monoclinic magnesium pyrovanadate (C2/c); DFT (r2SCAN); a-axis length: 7.506 Å; cell length b: 8.292 Å; c-axis length: 10.12 Å
ZrSnTeS3, Bi_S center (site 1 of 3) in a sheet, 1 in 18; DFT (r2SCAN); a-axis length: 3.790 Å; cell length b: 6.740 Å; vertical distance between the top and bottom atoms: 4.348 Å; per-atom area change ΔA/A0: 3.589 %
CaCu2O4 (I41/a), Lu substituting for Ca, 1 in 4; DFT (r2SCAN); a-axis length: 5.668 Å; c-axis length: 9.467 Å; mean dopant-site bond length (CN = 8): 2.344 Å; ΔV_atom/V_atom: -1.281 %
trigonal Hf2SnSe4Te2 (P3m1), Ta_Hf center (next to 6 Se), 1 in 8; r²SCAN+D3(BJ); a-axis length: 3.828 Å; c-axis length: 19.34 Å; mean dopant-site bond length (CN = 6): 2.636 Å; ΔV_atom/V_atom: -1.220 %
Ac2CoSnO6 (C2/m), Al substituting for Co, 1 in 4; DFT (r2SCAN) (remark: not the ground state); a-axis length: 9.976 Å; cell length b: 5.698 Å; c-axis length: 5.811 Å; mean dopant-site bond length (CN = 6): 1.960 Å; ΔV_atom/V_atom: -1.040 %
rhombohedral Ba2Au3 (R-3m); DFT (r2SCAN); a-axis length: 4.816 Å; c-axis length: 23.95 Å; crystal density: 8.963 g/cm³; average nearest-neighbour interatomic distance: 3.142 Å; min. internuclear distance: 2.782 Å
orthorhombic FePtPd2Ni12 (Pmm2); DFT (r2SCAN); a-axis length: 4.137 Å; cell length b: 5.098 Å; c-axis length: 8.776 Å
Hf3Ru4Fe (P4/mmm); DFT (r2SCAN); a-axis length: 3.194 Å; c-axis length: 12.54 Å
rhombohedral Ca2Pt3Sn (R-3m), Ni_Pt center, 1 in 12; DFT (r2SCAN); a-axis length: 5.642 Å; c-axis length: 12.91 Å; mean dopant-site bond length (CN = 12): 2.966 Å; ΔV_atom/V_atom: -0.988 %
MgLa2YO (P4/mmm); DFT (r2SCAN); a-axis length: 5.203 Å; c-axis length: 4.719 Å
cubic Cr23C6 (Fm-3m), Si_C center, 1 in 6; DFT (r2SCAN); a-axis length: 10.61 Å; mean dopant-site bond length (CN = 8): 2.258 Å; ΔV_atom/V_atom: 3.765 %
orthorhombic barium indate, Ga_In center (6-fold site), 1 in 8; DFT (r2SCAN); a-axis length: 16.98 Å; cell length b: 6.010 Å; c-axis length: 5.894 Å; mean dopant-site bond length (CN = 6): 2.137 Å; ΔV_atom/V_atom: -1.907 %
monoclinic KMgAgS2 (P2/c); DFT (r2SCAN); a-axis length: 7.181 Å; cell length b: 5.926 Å; c-axis length: 6.268 Å
MnAuCuAl (F-43m); DFT (PBEsol); a-axis length: 6.092 Å; crystal density: 10.06 g/cm³; average nearest-neighbour interatomic distance: 2.638 Å; min. internuclear distance: 2.638 Å
1T-vanadium diselenide, Zr_V center, 1 in 9; r²SCAN+D3(BJ) (remark: not the ground state; doubtful); a-axis length: 3.389 Å; c-axis length: 6.115 Å; mean dopant-site bond length (CN = 6): 2.619 Å; ΔV_atom/V_atom: -0.324 %
Y2RhNiAl, (100) film, about 8 Å thick (on the ordered crystal's own axes); DFT (PBEsol); a-axis length: 5.500 Å; cell length b: 8.325 Å; average nearest-neighbour interatomic distance: 2.570 Å; vertical distance between the top and bottom atoms: 6.267 Å
tetragonal dimolybdenum carbide (I4/mcm); DFT (r2SCAN); a-axis length: 5.248 Å; c-axis length: 5.105 Å; crystal density: 9.634 g/cm³; average nearest-neighbour interatomic distance: 2.315 Å; average bond length from C to its 10 closest atoms: 2.363 Å; vs measured: Mo2C (phase not stated): density = 8.9 g/cm³ (given as specific gravity)
open-framework silicon (Si24); DFT (PBEsol); a-axis length: 3.824 Å; cell length b: 10.70 Å; c-axis length: 12.65 Å; crystal density: 2.163 g/cm³; average nearest-neighbour interatomic distance: 2.339 Å; average bond length from Si to its 4 closest atoms: 2.355 Å; vs measured: a = 3.815, b = 10.684, c = 12.628 Å (single crystal, 100 K, single-crystal X-ray diffraction, on the paper's own axes), density = 2.163 g/cm³ (Si24)
PdZn5, (010) film, about 12 Å thick; DFT (PBEsol); a-axis length: 3.731 Å; cell length b: 3.813 Å; average nearest-neighbour interatomic distance: 2.663 Å; vertical distance between the top and bottom atoms: 9.632 Å
BaCoSi2 (Pmmn), Sr substituting for Ba, 1 in 8; DFT (r2SCAN); a-axis length: 3.881 Å; cell length b: 6.435 Å; c-axis length: 6.414 Å; mean dopant-site bond length (CN = 20): 3.647 Å; ΔV_atom/V_atom: -0.936 %
tetragonal MgY2In9 (P4/mmm); DFT (r2SCAN); a-axis length: 4.576 Å; c-axis length: 14.02 Å
Ta2NbGa2 (P4/mbm), W substituting for Ta, 1 in 12; DFT (r2SCAN); a-axis length: 6.861 Å; c-axis length: 3.495 Å; mean dopant-site bond length (CN = 6): 2.665 Å; ΔV_atom/V_atom: -0.519 %
trigonal Sc6RuP2 (P31m), Ti_Sc center (11-fold site), 1 in 18; DFT (r2SCAN); a-axis length: 7.191 Å; c-axis length: 3.840 Å; mean dopant-site bond length (CN = 11): 3.003 Å; ΔV_atom/V_atom: -1.136 %
orthorhombic MgLa2Zn3Al4 (C222), Sn_Al center (site 1 of 3), 1 in 12; DFT (r2SCAN); a-axis length: 6.143 Å; cell length b: 6.150 Å; c-axis length: 11.14 Å; mean dopant-site bond length (CN = 4): 2.722 Å; ΔV_atom/V_atom: 1.234 %
tetragonal HfTe (P4/nmm); r²SCAN+rVV10; a-axis length: 3.703 Å; c-axis length: 7.220 Å; crystal density: 10.27 g/cm³; average nearest-neighbour interatomic distance: 2.931 Å; average bond length from Hf to its 9 closest atoms: 3.033 Å
hexagonal Zr5Ir3 (P63/mcm), Hf_Zr center (8-fold site), 1 in 20; DFT (r2SCAN); a-axis length: 8.031 Å; c-axis length: 5.526 Å; mean dopant-site bond length (CN = 8): 2.797 Å; ΔV_atom/V_atom: -0.056 %
stannite Cu2ZnGeSe4 (I-42m), Mn substituting for Zn, 1 in 4; DFT (r2SCAN); a-axis length: 5.606 Å; c-axis length: 11.15 Å; mean dopant-site bond length (CN = 4): 2.529 Å; ΔV_atom/V_atom: 0.616 %
tetragonal V2CoNi2Si4 (I4mm); DFT (PBEsol); a-axis length: 3.778 Å; c-axis length: 16.55 Å; crystal density: 5.491 g/cm³; average nearest-neighbour interatomic distance: 2.307 Å; min. internuclear distance: 2.275 Å
TaRu3Ge2, (101) film, about 11 Å thick (on the ordered crystal's own axes); DFT (PBEsol); a-axis length: 2.994 Å; cell length b: 9.906 Å; average nearest-neighbour interatomic distance: 2.533 Å; vertical distance between the top and bottom atoms: 10.63 Å
orthorhombic Zn3MoN4 (Pmn21), In_Zn center (site 2 of 2), 1 in 12; DFT (r2SCAN); a-axis length: 6.538 Å; cell length b: 5.670 Å; c-axis length: 5.333 Å; mean dopant-site bond length (CN = 4): 2.141 Å; ΔV_atom/V_atom: 2.144 %
Cd5ZnTe6 (P31m); hybrid DFT (HSE06); a-axis length: 7.941 Å; c-axis length: 7.520 Å; crystal density: 5.633 g/cm³; average nearest-neighbour interatomic distance: 2.768 Å; min. internuclear distance: 2.679 Å
cubic Hf3ZrN (Pm-3m), P_N center, 1 in 8; DFT (r2SCAN); a-axis length: 4.556 Å; mean dopant-site bond length (CN = 6): 2.463 Å; ΔV_atom/V_atom: 3.145 %